Calculated properties

Crystal	Space group	System	experimental value	Method	Result
WMo3S3Se5	P3m1	-	-	PBE+D3(BJ)	cell length a 3.227 angstrom; c lattice constant 24.98 angstrom; D_calc 7.098 g/cm³; mean nearest-neighbour distance 2.466 angstrom; shortest S–neighbor distance in the first coordination shell 2.408 angstrom; longest center-to-vertex distance in the S coordination polyhedron 2.416 angstrom
Cd5S4Se	Imm2	-	-	r²SCAN	cell length a 4.195 angstrom; b 20.99 angstrom; c lattice constant 5.930 angstrom; D_calc 4.893 g/cm³; mean nearest-neighbour distance 2.556 angstrom
BiNbLi2O6	R3	uniaxial [0001] strain of -1%	-	LDA	cell length a 5.299 angstrom; c lattice constant 13.83 angstrom; D_calc 6.099 g/cm³; mean nearest-neighbour distance 1.998 angstrom; shortest Li–neighbor distance in the first coordination shell 2.072 angstrom; longest center-to-vertex distance in the Li coordination polyhedron 2.252 angstrom
Ni12CaB6	R-3m	-	a = 9.528, c = 7.407 Å (diffraction)	GGA-PBE	cell length a 9.505 angstrom; c lattice constant 7.379 angstrom
Zn5Mg3S7Se	P3m1	biaxially strained by -2% in the (11-20) plane	-	GGA-PBEsol	cell length a 3.848 angstrom; c lattice constant 24.97 angstrom; D_calc 3.577 g/cm³; mean nearest-neighbour distance 2.337 angstrom; shortest Mg–neighbor distance in the first coordination shell 2.386 angstrom; longest center-to-vertex distance in the Mg coordination polyhedron 2.424 angstrom
Sn3ZrSe8	P-3m1	-	-	rVV10	cell length a 3.901 angstrom; c lattice constant 24.44 angstrom; D_calc 5.564 g/cm³; mean nearest-neighbour distance 2.766 angstrom
BiReO4	Cmcm	uniaxial [001] strain of -2%	BiReO4 (Cmcm): a = 3.839, b = 14.914, c = 5.534 Å (diffraction, on the paper's own axes)	LDA	cell length a 3.845 angstrom; b 15.06 angstrom; c lattice constant 5.358 angstrom; D_calc 9.830 g/cm³; mean nearest-neighbour distance 1.986 angstrom; shortest Re–neighbor distance in the first coordination shell 1.856 angstrom
CdHgSe2	P3m1	-4.5% biaxial strain in the (11-20) plane	-	GGA-PBEsol	cell length a 4.249 angstrom; c lattice constant 6.744 angstrom; D_calc 7.080 g/cm³; mean nearest-neighbour distance 2.610 angstrom; shortest Se–neighbor distance in the first coordination shell 2.606 angstrom; longest center-to-vertex distance in the Se coordination polyhedron 2.659 angstrom